Computed values

In experiments on Fe2NiGa (Fm-3m), the volume is 12.07 Å³/atom (diffraction).
Task: estimate the PBE result for Fe2NiGa (space group No. 74).
Answer: atomic volume 11.9 Å³ per atom

Experiment gives PbSiO3 (P2/c) a volume of 14.93 Å³/atom (diffraction).
Q: What does r2SCAN give for lead metasilicate (PbSiO3) (space group No. 62)?
A: The atomic volume is 15.2 Å³ per atom.

Q: What does r2SCAN give for GdPt8Sn (space group No. 38)?
A: The atomic volume is 16.6 Å³ per atom.

Task: estimate the r2SCAN result for In2TiOBr4 (space group No. 99).
Answer: atomic volume 29.1 Å³ per atom

Q: What does PBE give for Li15Mg2Ge2 (space group No. 166)?
A: The atomic volume is 17.6 Å³ per atom.

Task: estimate the HSEsol result for NaAgS (space group Cmcm).
Answer: atomic volume 20.7 Å³ per atom

Q: What does r2SCAN+U give for MnCrF7 (space group No. 74)?
A: The atomic volume is 12.9 Å³ per atom.

In experiments on ZrO2 (P21/c), the volume is 11.88 Å³/atom (diffraction).
Task: estimate the r2SCAN result for anatase-type zirconia.
Answer: atomic volume 14.4 Å³ per atom